Formula	Symmetry	Case	Method	Calculated bandgap [eV]	measured
RbBr₃ (rubidium tribromide)	P-1	-	hybrid DFT (HSE06)	2.7	-
Na₂ZnHfSeS₃	Cm	-	MS-B86bl	2.0	-
Mg5CdZn2O8	P4/mmm	at 2.5 GPa	DD-r²SCANH	3.6	-
Ti₂Rh₂Co₃Ni	Fmmm	-	hybrid DFT (HSE06)	0.0	-
CoSn₂ (cobalt distannide)	I4/mcm	+3% uniaxial strain along [110], other dimensions held	MS2	0.0	-
monoclinic magnesium tungstate	-	+3.38% shear strain between [100] and [010]	hybrid DFT (HSE06)	4.9	unstrained MgWO4 (P2/c): band gap 4.95 eV (77 K, excitation threshold of thermally stimulated luminescence)
InGa3N2As2	R3m	-	hybrid DFT (HSE06)	0.0	-
CsIF2	P63/mmc	-	DFT (LDA)	2.3	-
RhCuAl₄	R-3m	-	PBEsol+DMFT	0.0	-
GaAlB₃N₅	R3m	-	DD-r²SCANH+SOC	4.4	-
Al3PAs2	P63mc	-3% uniaxial strain along [1-100], other dimensions held	sX-LDA	1.6	-
LaPtAl3	I4mm	-	sX-LDA	0.0	-
LuCuO2	R-3m	+2% biaxial strain in the (10-10) plane	B3PW91	4.0	-
AuAg4In3	P-6m2	-	HSEsol	0.0	-
antiperovskite Mg₃NSb	-	+0.8% biaxial strain in the (001) plane	DFT (LDA)	0.7	Mg3NSb (Pm-3m): smallest direct gap 1.3 eV (film, 295 K, optical absorption onset)
YNiP	P63/mmc	-	WC	0.0	-
Ga₃BAs₄	P-4m2	on the lattice of Ga3BP4	hybrid DFT (HSE06)	0.9	-
Co₄Ga₃Ge	P4/mmm	+0.5% uniaxial strain along [110]	HSE12s	0.0	-
Ba₂ICl₃	Cm	-	GW (G0W0@PBEsol)	6.1	-
Na₂BrCl	P4/mmm	3 + 3 superlattice	AM05	4.4	-
cubic BAs	F-43m	-	GFN1-xTB (tight binding)	1.3	band gap 1.82 eV (zincblende)
cubic strontium fluoride	Fm-3m	-	hybrid DFT (HSE06)	9.0	-
YScO4	Cm	+2% biaxial strain in the (010) plane	hybrid DFT (HSE06)	5.4	-
MgZn₅S₆	P3m1	-	evGW@r²SCAN	4.2	-
ZrNiSn (zirconium nickel tin)	P6₃mc	-	hybrid DFT (HSE06)	0.0	ZrNiSn (F-43m): band gap 0.46 eV (activation of high-temperature resistivity)
Hg₃MgSSe₃	Pm	-	DFT (LDA)	0.0	-
W₂Re	Cmmm	-	HSEsol	0.0	-
AlB₃N₄	P-4m2	+2.4% biaxial strain in the (001) plane	r²SCAN+D3(BJ)	3.8	-
Cu₂ZnSnS₃Se	P1	+1% uniaxial strain along [010]	evGW@r²SCAN	0.6	-
PtNi₂Si₂	P4/mbm	-	LDA (VWN)	0.0	-
W₃Ga	Pm-3n	-	DFT-PBEsol	0.0	-
LiIrS2	P63/mmc	-	vdW-DF-cx	0.8	-